crystal & space group & system & theory & remark & result & measured \\
\hline
Li$_{4}$SiGeO$_{6}$ & Cm & (010) face, 14.2 Å thin film & WC & - & ionization energy 5.96 eV & - \\
Al$_{2}$Ga$_{3}$ScN$_{6}$ & P3m1 & neutral scandium-on-aluminum antisite defect (ScAl) (site 2 of 2), 36-atom cell, μ$_{i}$ = μ$_{i}$(pure element) & SevenNet-l3i5 (machine-learned potential) & - & defect formation energy -0.51 eV & - \\
SnGe$_{5}$N$_{8}$ & Pm & - & DFT-PBEsol & - & static permittivity 11.8 & - \\
Sn$_{2}$GeSiO$_{8}$ & Cmmm & neutral tin vacancy defect (VSn), 24-atom cell, μ$_{i}$ = μ$_{i}$(pure element) & DFT (LDA) & doubtful: it includes the strain energy of another functional's geometry & defect formation energy 11.28 eV & - \\
Au$_{2}$La & P6/mmm & (10$\bar{1}$1) face, 8.1 Å thin film & DFT-PBEsol & - & work function 3.38 eV & - \\
TiHfO$_{4}$ & C2/m & (100) face, 15.4 Å thin film & MACE-MPA-0 (machine-learned potential) & - & surface energy 0.88 J/m2 & - \\
Pb$_{6}$S$_{3}$SeTe$_{2}$ & P2/m & (110) face, 11.5 Å thin film & DFT-PBE & - & surface energy 0.29 J/m2 & - \\
VNbCN & P3m1 & (11-20) surface, 7.2 Å film & DFT-PBEsol & - & mean distance to the nearest neighbour 2.009 Å; distance between the film's outermost nuclei 5.765 Å; shortest distance between two atoms 1.874 Å & - \\
Al$_{3}$In$_{2}$Sb$_{5}$ & Cm & - & PBE0@PBE & - & theoretical widest gap near the Fermi level 1.476 eV; theoretical gap between filled and empty levels 1.476 eV & - \\
Ba8Bi2AsP & Amm2 & - & DFT-PBEsol & doubtful: it includes the strain energy of another functional's geometry & energy of mixing from Ba4BiAs and Ba4BiP in the Cmcm structure 0.017 meV/atom & - \\
ZnMg$_{7}$O$_{8}$ & P2/m & chlorine-on-oxygen substitution (ClO) (site 4 of 4), x_Cl = 6.25% & revPBE+D3(BJ) & - & theoretical widest gap near the Fermi level 3.320 eV; theoretical gap between filled and empty levels 0.000 eV & - \\
SrBaSi$_{4}$ & I$\bar{4}$m2 & neutral strontium vacancy defect (VSr), supercell size: 30 atoms & DFT-PBE & - & density of states within about 0.4 eV of the Fermi level 0.373 states/eV per atom & - \\
Ta$_{2}$O$_{5}$ & Pmmn & (010) face, 19.7 Å thin film & DFT-PBEsol & - & theoretical smallest direct gap 1.881 eV & bulk Ta2O5 (Amm2): band gap = 4.0 eV (powder, diffuse reflectance) \\
AlGa$_{2}$PAs$_{2}$ & P3m1 & neutral arsenic-on-gallium antisite defect (AsGa) (next to 4 As), supercell size: 24 atoms & DFT-PBEsol & - & theoretical gap between filled and empty levels 0.000 eV & - \\
CaBaF$_{2}$Cl$_{2}$ & Imma & - & DFT-PBE & - & volume 21.5 Å³/atom & - \\
Mo2S3Te & P3m1 & neutral S vacancy (site 1 of 3), 24-atom cell & r2SCAN+D3(BJ) & - & mean outward shift of the defect site's first shell of neighbours -0.033 Å; largest shift of a host atom 0.043 Å & - \\
Ta3SeS5 & - & sheet & DFT-PBE & - & mean distance to the nearest neighbour 2.494 Å; height between the outermost atoms 3.307 Å; lattice constant a 5.820 Å; mean distance from S to its 3 nearest neighbours 2.480 Å; mean distance from Se to its 3 nearest neighbours 2.623 Å & - \\
rock-salt ZrN & - & - & DFT (r2SCAN) & - & density of states within about 0.4 eV of the Fermi level 0.308 states/eV per atom & - \\
WTaGeSi$_{3}$ & Amm2 & (010) face, 4.6 Å thin film & DFT-PBE & doubtful: it includes the strain energy of another functional's geometry & surface energy 1.91 J/m2 & - \\
ZrSi2-type HfSi$_{2}$ & - & (001) face, 7.3 Å thin film & DFT (r2SCAN) & - & work function 4.35 eV & HfSi2 (Cmcm): work function = 4.51 eV (298 K) \\
CoNb$_{4}$P & P4/mcc & neutral niobium vacancy defect (VNb), supercell size: 24 atoms & DFT-PBE & - & density of states within about 0.4 eV of the Fermi level 0.933 states/eV per atom & - \\
GaIn$_{2}$Te$_{3}$ & Immm & - & DFT (LDA) & - & theoretical band gap 0.00 eV & - \\
ZrHfO$_{4}$ & Pc & (010) face, 15.1 Å thin film & SCAN & - & ionization energy 7.40 eV & - \\
zinc-blende SiGe & - & - & DFT-PBE & - & volume 21.9 Å³/atom & - \\
In2BAs3 & P3m1 & (11-20) surface, 8.1 Å film & DFT-PBE & - & mean distance to the nearest neighbour 2.354 Å; distance between the film's outermost nuclei 7.212 Å; shortest distance between two atoms 2.043 Å & - \\
Ni$_{2}$LuB$_{2}$C & I4/mmm & iron-on-nickel substitution (FeNi), x_Fe = 10% & DFT-PBE & - & lattice constant a 3.474 Å; lattice constant c 10.54 Å; mean distance from the doped site to its 4 nearest neighbours 2.016 Å; change in volume per atom -0.201 % & - \\
GaAl7P8 & R3m & neutral P vacancy (site 3 of 8), 48-atom cell & RPBE+D3 & doubtful: the moment doesn't fit the electron count, so bands are partly filled on this k-mesh & theoretical widest gap near the Fermi level 0.796 eV; theoretical gap between filled and empty levels 0.000 eV & - \\
PdCoFe & I4mm & - & DFT-PBEsol & - & lattice constant a 2.691 Å; lattice constant c 10.26 Å; density 9.886 g/cm³; mean distance to the nearest neighbour 2.480 Å; shortest distance between two atoms 2.404 Å & - \\
Al$_{3}$CuPt & P3m1 & neutral copper-on-aluminum antisite defect (CuAl) (next to 6 Al, 3 Cu and 2 Pt), 30-atom cell, μ$_{i}$ = μ$_{i}$(pure element) & MACE-MPA-0 (machine-learned potential) & - & defect formation energy 0.52 eV & - \\
BiSb$_{3}$S$_{2}$Te$_{4}$ & Cm & (010) face, 6.3 Å thin film & DFT (LDA) & doubtful: the cells may differ in a second way, such as a distortion that only some of them made, so their differences needn't come from the stated change & mean distance to the nearest neighbour 2.698 Å; distance between the film's outermost nuclei 5.392 Å & - \\
ZrTiHf$_{2}$S$_{8}$ & P2/m & - & DFT (LDA) & - & energy of formation -1.75 eV/atom & - \\
Ti$_{2}$Hf$_{2}$CN & Cmmm & (010) face, 3.8 Å thin film & rev-vdW-DF2 & - & density of states within about 0.2 eV of the Fermi level 1.093 states/eV per atom & - \\